First-principles data

WC predicts that HgPtTi [P4/nmm] has a density of states within about 0.2 eV of the Fermi level of 0.894 states/eV per atom. LDA gives InAg₂Ca [Fm3̄m] (P = 6 GPa) a lowest optical phonon at the zone centre (negative if imaginary) of 90.70 cm⁻¹. MACE-MPA-0 (machine-learned potential) predicts that HfRuIrSi2 [I-4m2] has a formation energy of -0.8 eV per atom. LDA predicts that GeAs₂S₂Te₂ [R3m] has a volume of 23 Å³ per atom. PET-OMat-S (machine-learned potential) gives PdTi [P4/nmm] a volume of 16 Å³ per atom. As measured, PdTi (Pm-3m) has a volume of 16.08 Å³/atom (diffraction). r²SCAN gives InCaO₂I [C2/m] a formation energy of -2.2 eV per atom. r²SCAN gives H2CdO2 [Cm] (+3% biaxial strain in the (001) plane) (remark: without LO-TO splitting) a highest zone-center phonon of 3757 cm⁻¹. Experiment gives unstrained H2CdO2 (P-3m1) a highest zone-centre phonon of 3607 cm⁻¹ (powder, infrared absorption). HSE06 gives InAl5As3Sb3 [P3m1] (-1.5% biaxial strain in the (11-20) plane) a computed smallest direct gap of 1.036 eV, an energy relative to the unstrained cell of 4.956 meV/atom and a mean in-plane stress, positive in tension of -1.980 GPa. r²SCAN gives CaP₄ [P2₁/c] a mean distance from the Ca site to its 6 nearest neighbours of 2.967 Å. LDA gives TaSi [Pnma] (+1% [001] uniaxial strain) a computed band gap of 0.0 eV. PBEsol gives Pt₃MoMg₂ [P4/mmm] a resistivity times mean free path, ρλ (in the basal plane) of 9.836 10⁻¹⁶ Ω m², a resistivity times mean free path, ρλ (along c) of 16.77 10⁻¹⁶ Ω m², a Poisson's ratio (Hill average) of 0.271, a longitudinal speed of sound in a polycrystal of 4.743 km/s, a transverse speed of sound in a polycrystal of 2.656 km/s and an elastic Debye temperature of 355.2 K. LDA predicts that Al₂RhMo₅ [P4̄m2] has a computed band gap of 0.0 eV.